DFT results

When a (101̄0)-oriented surface of wurtzite gallium monoarsenide (d_slab = 7.0 Å) is calculated with LDA, the VBM depth below vacuum is 5.15 eV. In experiments on GaAs (F-43m), the ionisation energy is 5.4 eV (clean surface prepared in UHV, approximate).
We ran PBEsol on the (11-20) surface of Ge3SSeTe (space group P3m1) (9.9 Å film) and found that its VBM depth below vacuum is 4.68 eV.
We ran PBE+D3(BJ) on a sheet of β-PbO (space group Pbcm) (3 layers) and found that its VBM depth below vacuum is 4.69 eV.
We ran LDA on a (001)-oriented surface of rock salt yttrium(III) nitride (d_slab = 9.8 Å) and found that its VBM depth below vacuum is 3.52 eV.
When a (100)-oriented surface of stishovite (silicon(IV) oxide) (d_slab = 10.5 Å) is calculated with PBEsol, the VBM depth below vacuum is 8.59 eV. In the lab, SiO2 (amorphous) shows an ionisation energy of 9.4 eV.
When a (112̄0)-oriented surface of ordered Cd₀.₅Zn₀.₅Te (space group R3m, rhombohedral) (d_slab = 6.6 Å) is calculated with LDA, the VBM depth below vacuum is 5.44 eV.
When the (001) surface of CdCl2 (space group Pnnm) (3.9 Å film) is calculated with rSCAN, the VBM depth below vacuum is 8.28 eV.
We ran PBE on a (100)-oriented surface of ordered SrZr₀.₅Ti₀.₅O₃ (space group I4/m, tetragonal) (d_slab = 8.5 Å) and found that its VBM depth below vacuum is 5.95 eV.
We ran PBEsol on a (112̄0)-oriented surface of ordered AlAs₀.₈Sb₀.₂ (space group R3m, rhombohedral) (d_slab = 8.2 Å) and found that its VBM depth below vacuum is 5.19 eV.
When a neutral selenium-on-tellurium antisite defect (3-fold site) in a sheet of ordered Sc₂Se₁.₅Te₁.₅ (cell size N_atoms = 20) is calculated with HSE06, the VBM depth below vacuum is 6.12 eV.
We ran rSCAN on a nanosheet of α-germanium(II) selenide (space group Pnma, orthorhombic) (1 layer thick) and found that its VBM depth below vacuum is 4.66 eV. In the lab, GeSe (orthorhombic (GeS-type, Pnma)) shows an ionisation energy of 5.47 eV (photoemission).
When a (110)-oriented surface of B3 aluminium antimonide (d_slab = 8.7 Å) is calculated with r2SCAN, the VBM depth below vacuum is 5.12 eV. As measured, it has an ionisation energy of 5.22 eV ((110) face).
When a (0001)-oriented surface of Mg2 Sb2 Yb1 (space group P3̄m1, trigonal) (d_slab = 7.4 Å) is calculated with HSE03 (remark: 4f levels left out), the VBM depth below vacuum is 4.19 eV.
We ran PBEsol on a (112̄0)-oriented surface of In1 N3 Sc1 Y1 (space group P3m1, trigonal) (d_slab = 8.3 Å) and found that its VBM depth below vacuum is 3.61 eV.
We ran WC on a nanosheet of Pt1 S4 Sn1 (space group P2/m, monoclinic) (2-layer slab) and found that its VBM depth below vacuum is 6.01 eV.
When a nanosheet of ordered SnS₀.₅Se₀.₅ (space group Pmc2₁, orthorhombic) (3-layer slab) is calculated with PBE (remark: doubtful), the VBM depth below vacuum is 4.56 eV.